LiBO2 [C2] by r2SCAN+rVV10 → crystallographic density Dx 2.62 g/cm^3, E_coh 5.94 eV atom⁻¹ [measured: LiBO2 (phase not stated): density 2.18 g/cm³ (298 K, monoclinic)]
PbBiO2I [I4mm] by HSE06 → computed smallest direct band-gap energy Eg,dir 3.09 eV
Ag2CuSbTe4 [I-42m] by r2SCAN → crystallographic density Dx 6.04 g/cm^3, energy relative to competing phases 43 meV per atom, E_coh 2.71 eV atom⁻¹, N(EF) 0.33 per eV per atom
ordered KMnSb0.5P0.5 [P4mm] by r2SCAN → atomic volume 26.1 Å^3/atom
HfOSe [P4/nmm], temperature: 300 by PET-OMat, anharmonic (SCPH), static frequency at 300 K, on a structure that the potential relaxed and DFT didn't → static frequency of the lowest Γ-point optical phonon at 300 K from SCPH with a machine-learned potential 104 cm-1
Sc2O3 [R-3c] by r2SCAN+D4 → magnetic moment per atom 0.00 μB/atom
PdBi2 [I4/mmm] by r2SCAN → phonon-limited resistivity along the most conductive direction at 300 K 37.70 micro-ohm cm, resistivity anisotropy ρ_max/ρ_min 1.23, ρph(77 K) from Ziman's formula with r2SCAN 9.73 micro-ohm cm, temperature coefficient of the phonon-limited resistivity at 300 K in r2SCAN 0.34 % per K, Drude relaxation time at 300 K (r2SCAN) 3.1 fs, Drude plasma frequency calculated with r2SCAN 6.27 eV
Cs2K7O3I3 [Cmmm] by r2SCAN+rVV10 → computed smallest direct band-gap energy Eg,dir 0.81 eV
alpha-GaPO4 [P3121] by r2SCAN → crystallographic density Dx 3.55 g/cm^3, energy relative to competing phases -60 meV per atom, E_coh 5.24 eV atom⁻¹ [measured: density 3.567 g/cm³ (trigonal)]
TlIrBr6 [R-3] by HSE06 → computed energy band gap 0.48 eV
3R-MoSe2 [R3m] by r2SCAN, of the electrons alone, at long wavelengths → Δn 1.388, real part of the refractive index 3.605 [measured: MoSe2 (2H, P63/mmc): refractive index 4.93 (at 590 nm, Kramers-Kronig reflectivity); MoSe2 (layered, uniaxial, P63/mmc): size of the birefringence 1.44 (at 1550 nm, optically negative, spectroscopic ellipsometry)]
ordered Ba0.25Sr0.5Ca0.25 [P4/mmm] by r2SCAN → crystallographic density Dx 2.64 g/cm^3, E_coh 1.90 eV atom⁻¹, N(EF) 1.23 per eV per atom